DFT results

DFT (LDA) gives WVS₄ (P6̄m2, #187) (+1% [11̄00] uniaxial strain) a DOS within ~0.2 eV of EF of 0.505 states/eV per atom and a maximum local spin moment of 0.000 μ_B. DFT-HSE06 predicts that FePb2TaO6 (Fm-3m) (remark: not the ground state) has a net magnetic moment μ of 0.50 μ_B/atom. DFT-PBE predicts that MgZnF4 (Cmmm) (remark: doubtful) has a harmonic average of the effective mass of holes over crystal directions of 2.916 m_0. SevenNet-l3i5 (machine-learned potential) predicts that PtCuAl₃ (P3̄m1, #164) has an elastic constant C44 of 26.17 GPa, a νH of 0.380, a longitudinal sound velocity vl (polycrystalline) of 4.845 km s⁻¹, a transverse acoustic velocity vT in polycrystalline form of 2.129 km s⁻¹ and a Debye temperature from elastic constants of 285.5 K. SevenNet-0+D3(BJ) (machine-learned potential) gives ilmenite-type lithium metatantalate (R3̄, #148) a formation energy per atom of -2.74 eV per atom. When LiTaO3 (hexagonal, R3c) is measured, the formation enthalpy is -1419.2 kJ/mol (298 K). PBE+D2 predicts that LiSnN (P6₃mc, #186) (remark: doubtful: it includes the strain energy of another functional's geometry) has a formation energy per atom of -0.38 eV per atom. PET-MAD-S 1.6 (machine-learned potential) gives Na₆NBi (P6̄m2, #187) a lowest Γ-point phonon frequency excluding acoustic modes (imaginary reported as negative) of -139.4 cm^-1. Stillinger-Weber (force field) predicts that a 2D sheet of WSe₂ (tungsten(IV) selenide) (under an in-plane biaxial strain of +0.5%) has a lowest Γ-point phonon frequency excluding acoustic modes (imaginary reported as negative) of 173.7 cm^-1. DFT-PBEsol gives GeSiS₂Se₂ (C2, #5) (-0.5% [001] uniaxial strain) a ΔE vs. the undeformed cell of 0.050 meV per atom and a σ (uniaxial, tension positive) of -0.134 GPa. DFT-PBE gives a 2D sheet of SnSSe (remark: doubtful) an E_vac − E_VBM of 6.29 eV. EAM (force field) predicts that L12 AgPt3 (Pm-3m) has a volume of 15.1 Å^3/atom. Experimentally, it has a volume of 14.83 Å³/atom (diffraction). SevenNet-l3i5 (machine-learned potential) gives RuRh₃Co₂ (C2/m, #12) (remark: without LO-TO splitting) an ω_max(Γ) of 238 cm^-1. MACE-MPA-0 (machine-learned potential) predicts that Mn₂Co₃Ni₃ (P4̄m2, #115) has a volume of 11.4 Å^3/atom. DFT-r2SCAN gives Ti2Ni2GeSi3 (Pm) a DOS within ~0.2 eV of EF of 0.580 states/eV per atom. SevenNet-l3i5 (machine-learned potential) predicts that Zn₂PCl (P6̄m2, #187) has a lowest Γ-point phonon frequency excluding acoustic modes (imaginary reported as negative) of -197.4 cm^-1. DFT-r2SCAN gives HfSF₂ (P4/mmm, #123) an elastic constant C33 of 349.7 GPa, an elastic constant C44 of 26.36 GPa, a νH of 0.297, a longitudinal sound velocity vl (polycrystalline) of 5.804 km s⁻¹, a transverse acoustic velocity vT in polycrystalline form of 3.121 km s⁻¹ and a Debye temperature from elastic constants of 378.1 K. DFT-PBEsol predicts that In3GaP4 (Amm2) has a calculated smallest valence-to-conduction band gap at the same k-point of 0.543 eV. Experimentally, In0.75Ga0.25P (P63mc) has a band gap of 1.6 eV (nanostructure, 10 K, photoluminescence assigned to band-to-band emission). DFT-r2SCAN predicts that Nb₃AsP₂ (C2, #5) has a volume of 16.5 Å^3/atom. TPSS predicts that Hf₂ZrGeO₈ (Amm2, #38) has an electron band mass of 0.70 m_0. DFT-PBEsol gives Sc₂InYN₄ (P2/m, #10) a harmonic average of the effective mass of holes over crystal directions of 0.383 m_0. PBE+D3(BJ) predicts that InLiH₂F₂ (R3m, #160) has a volume of 11.1 Å^3/atom. DFT-PBE predicts that MgCdTi₂O₆ (R3, #146) has a volume of 11.3 Å^3/atom. PBE+D3(BJ) gives Ga6Al2TeSe7 (P3m1) (-0.5% biaxial strain in the (10-10) plane) a harmonic average of the effective mass of holes over crystal directions of 0.274 m_0, a ΔE vs. the undeformed cell of 0.359 meV per atom and a mean in-plane stress (negative in compression) of -0.350 GPa. rigid-ion Morse (force field) gives MgZnGe₂O₆ (R3, #146) a G_Hill of 89.69 GPa, a polycrystalline Young's modulus (Hill) of 232.4 GPa, an elastic constant C11 of 383.4 GPa, an elastic constant C12 of 147.9 GPa, an elastic constant C13 of 88.80 GPa and an elastic constant C33 of 309.1 GPa. DFT-PBEsol gives RuRhCo₂ (Cmmm, #65) (ε_biax = -0.8% in the (001) plane) a volume of 11.7 Å^3/atom. DFT (LDA) gives AuInHf2O6 (P4/mmm) (remark: doubtful: it includes the strain energy of another functional's geometry) a formation energy per atom of -2.31 eV per atom. SCAN gives ordered AlSb₀.₂₅As₀.₇₅ (P4̄3m, #215) (under uniaxial strain of +3% in the [001] direction, other dimensions fixed) an electron band mass of 0.14 m_0. PW91 gives Mg₆S₃SeTe₂ (P3m1, #156) a calculated VBM–CBM gap of 1.49 eV. DFT-PBEsol predicts that Zn₂GaAl₃O₈ (R3̄m, #166) has a compression modulus of 198 GPa. DFT-PBEsol predicts that In₃GaAl₂N₆ (P3m1, #156) (ε_biax = +2.4% in the (112̄0) plane) has a volume of 13.5 Å^3/atom. rigid-ion Morse (force field) gives SiO2 (P6422) (remark: without LO-TO splitting) an ω_max(Γ) of 1077 cm^-1. As measured, SiO2 (P42/mnm) has a highest zone-centre phonon of 966.2 cm⁻¹ (Raman). HSE06@PBE predicts that CaRh₂O₄ (Fd3̄m, #227) (+1.5% [111] uniaxial strain) has a calculated VBM–CBM gap of 2.84 eV.